With PBE, we obtain for rock-salt KCl in Fm-3m a volume per atom of 32 A^3/atom. As measured, it has a volume of 31.08 Å³/atom (298 K, diffraction). With LDA, we obtain for MgHgZn3S5 in R3m a volume per atom of 21 A^3/atom. With PET-OMAD-S (machine-learned potential), we obtain for HfNb2O8Zr in #10 a volume per atom of 10 A^3/atom. With PBEsol, we obtain for epsilon-bismuth trioxide ((100) plane strained biaxially by +1%) a volume per atom of 18 A^3/atom. In experiments on unstrained Bi2O3 (Pccn), the volume is 17.62 Å³/atom (293 K, diffraction). Calculations on Rb3TaO8 in I-42m (+2.4% uniaxial strain along [100]) with PET-MAD-S 1.6 (machine-learned potential) yield a volume per atom of 17 A^3/atom. In the lab, unstrained Rb3TaO8 (I-42m) shows a volume of 16.76 Å³/atom (diffraction). Calculations on MgP4Rh6 in #187 with r2SCAN yield a volume per atom of 14 A^3/atom. When it is measured, the volume is 13.69 Å³/atom (diffraction). With SevenNet-0 (machine-learned potential), we obtain for GeSi2 in #8 a volume per atom of 22 A^3/atom. Calculations on Cs2O3Pb in #36 with PBEsol+D3 yield a volume per atom of 22 A^3/atom. Calculations on rock-salt NaF in Fm-3m with r2SCAN yield a volume per atom of 12 A^3/atom. Experimentally, it has a volume of 12.44 Å³/atom (303 K, diffraction). With PBE, we obtain for CuPt in #141 a volume per atom of 14 A^3/atom. With LDA, we obtain for AlInO3 in #221 a volume per atom of 10 A^3/atom. Calculations on Au2Sb in #129 with vdW-DF2 yield a volume per atom of 24 A^3/atom. With PBE, we obtain for ordered Hf0.5Zr0.5N in #123 (-0.5% [110] uniaxial strain) a volume per atom of 12 A^3/atom. With PBEsol, we obtain for PtHgIn in R3m a volume per atom of 22 A^3/atom. With PBEsol, we obtain for IrWO5 in Amm2 (-2% uniaxial strain along [010]) a volume per atom of 13 A^3/atom. Calculations on As2BeGe in #160 with PBE yield a volume per atom of 20 A^3/atom.